Task: estimate the r2SCAN+rVV10 result for PdPtNi2GeSi (P4mm, no. 99) (-2.4% [110] uniaxial strain).
Answer: calculated Eg 0.00 eV

Q: What does mBEEF give for CN (Pnnm) (-3% biaxial strain in the (010) plane)?
A: The total energy per atom referenced to zero strain is 39.37 meV per atom and the average in-plane stress (tensile positive) is -34.53 GPa.

Q: What does Stillinger-Weber (force field) give for 4H-ZnS (P63mc) (at 2.5 GPa)?
A: The volume per atom is 19.2 Å3/atom.
When ZnS (4-layer polytype, P63mc) at ambient pressure is measured, the volume is 19.81 Å³/atom (diffraction).

Q: What does r²SCAN give for ordered Hg0.5Mg0.5Se (Pmc21, no. 26) (+1.2% equibiaxial strain in (001))?
A: The frequency of the lowest Γ-point optical mode (negative values denote imaginary frequencies) is 21.44 1/cm.

Q: What does LAK give for InGaPSb (P3m1, no. 156) (-3% equibiaxial strain in (0001))?
A: The DOS near EF (about ±0.2 eV) is 0.144 states/eV per atom.

Task: estimate the GGA-PBEsol result for Ag2CuZn (P4mm, no. 99).
Answer: DOS near EF (about ±0.2 eV) 0.273 states/eV per atom, average electron speed at the Fermi level 11.38 10⁵ m/s, isotropic shear modulus μ (Hill approximation) 33.26 GPa, polycrystalline Young's modulus (Hill) 91.73 GPa, elastic tensor component C11 159.2 GPa and elastic tensor component C12 100.7 GPa

Task: estimate the HSE result for VMnIn (I4mm).
Answer: θD from the mean sound velocity 471.1 K

Task: estimate the GGA-PBEsol result for CaSrAgGa (F-43m, no. 216).
Answer: heat of formation -0.30 eV/atom

Task: estimate the r²SCAN result for Y3ScCu4 (P4/mmm).
Answer: heat of formation -0.25 eV/atom

Q: What does PBEsol+U give for AuCoS2 (R-3m, no. 166)?
A: The volume per atom is 16.2 Å3/atom.

Q: What does r²SCAN give for Li2ZnSiTe4 (I-42m, no. 121) (remark: without LO-TO splitting)?
A: The ω_max(Γ) is 380 1/cm.

Q: What does HSE give for BaCdCuAs2 (I-4m2, no. 119)?
A: The calculated Eg is 0.00 eV.

Task: estimate the HSE result for Rh10NiPt (I4/mmm, no. 139).
Answer: magnetic moment per atom 0.32 μ_B/atom

Task: estimate the GGA-PBEsol result for Hf2ZrTi3N6 (C2/m, no. 12) (P = 12 GPa) (remark: without LO-TO splitting).
Answer: ω_max(Γ) 595 1/cm

Q: What does r²SCAN give for Ta2Mo (C2/m, no. 12)?
A: The volume per atom is 17.1 Å3/atom.

Task: estimate the HSE result for GeTiO4 (Cc, no. 9) (-2% equibiaxial strain in (100)).
Answer: calculated direct gap Eg,dir 6.296 eV, total energy per atom referenced to zero strain 0.906 meV per atom and average in-plane stress (tensile positive) -0.293 GPa

Q: What does HSE give for SnSi3CGe3 (R3m, no. 160)?
A: The volume per atom is 19.9 Å3/atom.

Q: What does r2SCANh+SOC give for RbAg2YCl6 (R-3, no. 148) (at the lattice parameters of KAg2YCl6)?
A: The calculated Eg is 4.56 eV.

Task: estimate the LDA result for L12 PtCo3.
Answer: frequency of the lowest Γ-point optical mode (negative values denote imaginary frequencies) 124.3 1/cm

Q: What does WC give for Ta7Pt (I4/mmm, no. 139) (-1% [100] uniaxial strain)?
A: The DOS near EF (about ±0.2 eV) is 0.707 states/eV per atom.

Q: What does r²SCAN give for anhydrite (CaSO4) (Cmcm) (-1.6% uniaxial strain along [100])?
A: The maximum distance from S to its first-shell neighbors is 1.479 Å and the mean strain normal to the load axis is 0.233 %.

Q: What does HSE give for TaSi2C3 (P3m1, no. 156) (+1% [0001] uniaxial strain)?
A: The volume per atom is 11.7 Å3/atom.

Q: What does GGA-PBEsol give for Ba2In2O5 (P4/mmm, no. 123)?
A: The calculated Eg is 0.26 eV.
When Ba2In2O5 (Ima2) is measured, the optical gap is 2.94 eV (at an unstated temperature, by diffuse reflectance spectroscopy, on a polycrystal).

Task: estimate the HSE result for CuHg2GaTe3S (Cm, no. 8).
Answer: calculated Eg 0.63 eV

Task: estimate the PBEsol+D3(BJ) result for Ca3AlO (Pm-3m, no. 221).
Answer: volume per atom 21.0 Å3/atom

Task: estimate the r2SCAN+D3(BJ) result for Al4SiGe3O14 (R-3m).
Answer: average electron effective mass 0.33 m0

Q: What does HSE give for CaRh2GaSi (I4mm, no. 107) (P = 15 GPa)?
A: The DOS near EF (about ±0.2 eV) is 0.319 states/eV per atom.

Q: What does HISS give for Sr5CaMg2Ag4 (I4/mmm, no. 139)?
A: The DOS near EF (about ±0.4 eV) is 0.678 states/eV per atom.

Q: What does r²SCAN give for La2Ag2O5 (C2/m, no. 12) (-4.5% equibiaxial strain in (100))?
A: The volume per atom is 14.5 Å3/atom.

Task: estimate the GGA-PBEsol result for BeMg3SeTeS2 (Cm, no. 8) (remark: without LO-TO splitting).
Answer: ω_max(Γ) 497 1/cm

Q: What does evGW0@r2SCAN give for Al2Se2S (Cm, no. 8) (at the lattice parameters of Ga2Se2S)?
A: The calculated direct gap Eg,dir is 3.688 eV.

Q: What does r²SCAN give for Sc4IrPd3 (P4/mmm, no. 123)?
A: The density ρ is 8.192 g cm⁻³, the average nearest-neighbor distance is 2.825 Å, the cell length a is 3.232 Å, the length of lattice vector c is 13.41 Å and the average distance from the Ir site to its 8 nearest neighbors is 2.803 Å.